Simulation summary

Within PBEsol, Ta2W2Ir [I4/mmm, No. 139] is found to have a B0 of 286 GPa. β-CuCNS [R3m] (+1.6% uniaxial strain along [11-20]) was studied in WC, where its electron effective mass equals 0.51 m_e. Within GFN1-xTB (tight binding), NbW3Se8 [Imm2, No. 44] is found to have a mean atomic volume of 18.5 Å^3/atom. Hf2Zr5C3N4 [R3m, No. 160] was studied in PET-OMat-S (machine-learned potential), where its lowest Γ-point phonon frequency excluding acoustic modes (imaginary reported as negative) equals 67.13 cm^-1. Within r2SCAN, Ba4Ga3Pb [Pmm2] is found to have a ΔHf of -0.53 eV/atom. Within r2SCAN, ScTlSe2O8 [P-3m1] is found to have a computed band gap of 4.27 eV. chalcostibite CuSbS2 [Pnma] was studied in PBEsol, where its hole effective mass mh* harmonically averaged over directions equals 2.348 m_e. Within r2SCAN, Cd3GeO [Pm-3m] is found to have a density of states N(E) averaged over approximately EF ± 0.2 eV of 0.310 states/eV per atom. Within HSE06+D3(BJ), C8H6Te2 [P21/c] is found to have a computed Eg^dir of 2.628 eV, a hole effective mass mh* harmonically averaged over directions of 0.999 m_e, an isotropic shear modulus μ (Hill approximation) of 5.85 GPa, a Young's modulus E in the Hill approximation of 14.97 GPa and a Poisson's ratio from the Hill-averaged bulk and shear moduli of 0.279. Within PBEsol, SrCu2O3 [Pmmn, No. 59] (-3% uniaxial strain along [001], other dimensions held) is found to have a density of states N(E) averaged over approximately EF ± 0.4 eV of 0.304 states/eV per atom, an energy relative to the unstrained structure of 4.466 meV/atom and a stress along the uniaxial loading direction (positive for tension) of -3.366 GPa. Within LDA, Ru4Pt [Immm, No. 71] is found to have a computed band gap of 0.00 eV. Ni3Cu6Sn2Bi [P3m1, No. 156] was studied in PBEsol, where its computed band gap equals 0.00 eV. Fe6Al2N [P4/mmm, No. 123] was studied in PET-OMat-S (machine-learned potential), where its ΔHf equals -0.23 eV/atom. Within PET-OMat-S (machine-learned potential), Hf2NiSi2 [C2/m, No. 12] (-2.4% biaxial strain in the (001) plane) is found to have an energy relative to the unstrained structure of 19.45 meV/atom and a ⟨σ∥⟩ (tension positive) of -8.535 GPa. Within OFR2, Mg3Y3PtCu2 [P-62m, No. 189] is found to have a ΔHf of -0.44 eV/atom. ReNi7 [P-6m2, No. 187] was studied in vdW-DF, where its density of states N(E) averaged over approximately EF ± 0.2 eV equals 1.451 states/eV per atom. Sc2FeAl4Sn2 [I4/mmm, No. 139] was studied in HSE06 (remark: without LO-TO splitting), where its highest-frequency Γ mode without LO–TO splitting equals 419 cm^-1. Within HSE06, La4SbP2S [P2/m, No. 10] is found to have a lowest Γ-point phonon frequency excluding acoustic modes (imaginary reported as negative) of 78.44 cm^-1. Within sX-LDA, Sc2InSe [P6_3/mmc, No. 194] is found to have a density of states N(E) averaged over approximately EF ± 0.2 eV of 0.499 states/eV per atom. Nb2Ni [Fmmm] was studied in PBEsol (remark: without LO-TO splitting), where its highest-frequency Γ mode without LO–TO splitting equals 237 cm^-1. CeNiMg3Al [Cmcm] was studied in LDA, where its density of states N(E) averaged over approximately EF ± 0.4 eV equals 2.066 states/eV per atom, its spin polarisation near the Fermi level equals 32.21 % and its largest local magnetic moment (spin contribution) equals 0.526 μB. Within PBEsol, SrS3 [Aea2, No. 41] is found to have a hole effective mass mh* harmonically averaged over directions of 0.658 m_e. In2B3N5 [I-4m2, No. 119] (at 2 GPa) was studied in HSE06 (remark: doubtful), where its hole effective mass mh* harmonically averaged over directions equals 0.619 m_e. Within PET-MAD-S 1.6 (machine-learned potential), CuAlSeS [P-4] is found to have an isotropic shear modulus μ (Hill approximation) of 31.25 GPa, a Young's modulus E in the Hill approximation of 82.17 GPa, a C11 of 98.43 GPa, a C12 of 60.60 GPa, a C13 of 61.73 GPa and a C33 of 100.3 GPa. Within PET-OMat-S (machine-learned potential), RuAl2 [Pnma, No. 62] is found to have a θD from the mean sound velocity of 503.3 K. Experiment gives RuAl2 (orthorhombic TiSi2 type, Fddd) a Debye temperature of 520 K (ceramic, from elastic constants, ultrasonic pulse echo). Within r2SCAN, orthorhombic KAlO2 (+0.8% biaxial strain in the (001) plane) is found to have an energy relative to the unstrained structure of 0.591 meV/atom and a ⟨σ∥⟩ (tension positive) of 0.824 GPa. NbWZr2S8 [P3m1, No. 156] (at 0.5 GPa) was studied in r²SCAN+D3(BJ)-ATM, where its mean atomic volume equals 20.5 Å^3/atom. Cr5Mn [Cmmm, No. 65] was studied in PET-OMat-S (machine-learned potential) (remark: without LO-TO splitting), where its highest-frequency Γ mode without LO–TO splitting equals 314 cm^-1. ordered Ba0.5Sr0.5Ge2 [P2/m, No. 10] (on the lattice of BaSrSi4) was studied in HSE06, where its computed band gap equals 0.00 eV. Y4SbTe3 [Cmmm, No. 65] was studied in PBEsol, where its ΔHf equals -1.36 eV/atom. ordered InTe0.25S0.75 [C2/m, No. 12] (Cm order with 0% unlike pairs) was studied in HSE06 (remark: doubtful: it includes the strain energy of another functional's geometry), where its total-energy difference E − E(ordered Pm) equals 16.75 meV/atom. Within PET-OMat-S (machine-learned potential), Ti3Co2Al3 [P-62m, No. 189] is found to have an isotropic shear modulus μ (Hill approximation) of 67.31 GPa, a Young's modulus E in the Hill approximation of 172.0 GPa, a C11 of 228.2 GPa, a C12 of 87.28 GPa, a C13 of 88.86 GPa and a C33 of 178.9 GPa.